DFT results

Q: What does EAM (force field) give for Mo2Ni (I4/mcm) (-1.6% biaxial strain in the (001) plane)?
A: The average volume per atom is 13.9 A^3/atom.

Q: What does PET-OMat-S (machine-learned potential) give for TiMoCo<sub>6</sub> (Fm-3m, No. 225)?
A: The average volume per atom is 11.4 A^3/atom.

Task: estimate the HSE06+D3 result for ScInTe<sub>3</sub> (Cmc2<sub>1</sub>, No. 36) (ε_[100] = -1.5%, uniaxial).
Answer: average volume per atom 33.1 A^3/atom

Q: What does BEEF-vdW give for Cu<sub>5</sub>PO<sub>4</sub>Te (P4/nmm, No. 129)?
A: The average volume per atom is 14.0 A^3/atom.

Q: What does BEEF-vdW give for SnZrS<sub>2</sub>Se<sub>2</sub> (C2/m, No. 12)?
A: The average volume per atom is 27.2 A^3/atom.

Task: estimate the DFT (PBEsol) result for Cu<sub>6</sub>AlGaPtO<sub>8</sub> (F-43m, No. 216).
Answer: average volume per atom 12.2 A^3/atom

Task: estimate the r2SCAN meta-GGA result for Ru<sub>4</sub>AgPt<sub>3</sub>Al<sub>8</sub> (I4/mmm, No. 139).
Answer: average volume per atom 13.8 A^3/atom

Task: estimate the r2SCAN+rVV10 result for W<sub>2</sub>MoVTe<sub>8</sub> (P3m1, No. 156) (biaxially strained by -1.5% in the (0001) plane).
Answer: average volume per atom 25.3 A^3/atom

Task: estimate the r2SCAN meta-GGA result for cubic perovskite RbMgF3 (Pm-3m).
Answer: average volume per atom 13.3 A^3/atom

Experiment gives WS2 (P63/mmc) a volume of 17.68 Å³/atom (diffraction).
Q: What does rVV10 give for 2H-WS<sub>2</sub>?
A: The average volume per atom is 18.6 A^3/atom.

Task: estimate the r2SCAN meta-GGA result for LiRuO<sub>3</sub> (P2<sub>1</sub>/m, No. 11).
Answer: average volume per atom 11.5 A^3/atom

In experiments on Al2Cu (I4/mcm), the volume is 14.96 Å³/atom (diffraction).
Task: estimate the DFT (PBEsol) result for Al<sub>2</sub>Cu (I4<sub>1</sub>/amd, No. 141).
Answer: average volume per atom 14.8 A^3/atom